DFT results

Task: estimate the DFT (PBEsol) result for sodium bismuth hafnium oxide (NaBiHf2O6) in R3.
Answer: volume 13.3 Å³ per atom

Q: What does DFT-LDA give for Ag2CaSnS4 in I-42m?
A: The volume is 24.2 Å³ per atom.

Task: estimate the PET-MAD-S 1.6 (machine-learned potential) result for sodium gallium arsenide (NaGaAs) in C2/m (at 6 GPa).
Answer: volume 20.3 Å³ per atom

Task: estimate the DFT (PBEsol) result for barium oxide (Ba4O3) in P-43m (+2.4% equibiaxial strain in (111)).
Answer: volume 31.3 Å³ per atom

Q: What does hybrid DFT (HSE06) give for Sc2Ag3 in I4/mmm (at 10 GPa)?
A: The volume is 17.7 Å³ per atom.

Q: What does r2SCAN+D4 give for SrAgAsO4 in Cmcm?
A: The volume is 15.0 Å³ per atom.

Q: What does DFT-LDA give for ordered Cs0.25Rb0.75O in C2?
A: The volume is 21.5 Å³ per atom.

Task: estimate the r2SCAN+SOC result for half-Heusler MgPtSb in F-43m.
Answer: volume 20.7 Å³ per atom

Task: estimate the EAM (force field) result for hcp Ag in P63/mmc (-1% equibiaxial strain in (11-20)).
Answer: volume 16.9 Å³ per atom
Experiment gives unstrained Ag (P63/mmc) a volume of 17.81 Å³/atom (diffraction).

Task: estimate the DFT (PBEsol) result for tantalum zirconium nitride (TaZrN) in P4/nmm.
Answer: volume 14.5 Å³ per atom

Task: estimate the DFT (r2SCAN) result for CsLaTi2O6 in C2/m.
Answer: volume 17.5 Å³ per atom

Q: What does DFT (r2SCAN) give for sodium tin hydride (NaSnH) in P21/m?
A: The volume is 21.6 Å³ per atom.

Q: What does DFT (r2SCAN) give for lanthanum gold aluminum silicide (LaAuAlSi2) in I4mm?
A: The volume is 19.9 Å³ per atom.

Q: What does BEEF-vdW give for tin iron germanide (SnFe3Ge2) in P6/mmm?
A: The volume is 15.7 Å³ per atom.

Task: estimate the DFT (r2SCAN) result for gold iron iodide (AuFeI4) in I-4 (remark: not the ground state).
Answer: volume 39.1 Å³ per atom

Q: What does hybrid DFT (HSE06) give for intermetallic V3Al in P4/mmm?
A: The volume is 13.6 Å³ per atom.